Ca3InO [Pm-3m], at 2 GPa / HSE06 hybrid DFT / volume 22.5 Å³ per atom
AgAs3 [R-3m] / OFR2 / volume 19.3 Å³ per atom
LiZrSe2 [P-3m1], +1.5% uniaxial strain along [0001] / DFT-LDA / volume 19.0 Å³ per atom
tetragonal Ag4TeSe [P4mm] / DFT (PBEsol) / volume 24.4 Å³ per atom
tetragonal Ti2Mn2AlGa3 [I4mm] / DFT (PBEsol) / volume 14.0 Å³ per atom
super-Cmcm InSb, +2.4% uniaxial strain along [001] / r2SCAN meta-GGA / volume 29.1 Å³ per atom [experimental value: unstrained InSb (F-43m): volume 34.12 Å³/atom (diffraction)]
monoclinic ZrAgGa [C2/m] / r²SCAN+D3(BJ)-ATM / volume 18.2 Å³ per atom
Pb4SiGe3 [Pmm2] / DFT-LDA / volume 29.1 Å³ per atom